Ag3Sn2Ge3P6 (I-43m): theory against experiment

Volume: calculated: r2SCAN 20.92 Å³/atom; r²SCAN+rVV10 20.61 Å³/atom; r²SCANh 20.87 Å³/atom | experiment: 20.26 Å³/atom (diffraction)